Formula	Symmetry	Functional	Result	measured
trigonal calcium osmium oxide Ca2Os2O7	P3121	HSE06	calculated energy band gap 0.72 eV	Ca2Os2O7 (Imma): optical gap = 0.24 eV (roughly, a direct gap, at 20 K, by linear extrapolation of optical conductivity, on a polycrystal)
Ni3Ga2Ge	P-62m	r²SCAN	volume 14.1 Å³/atom	-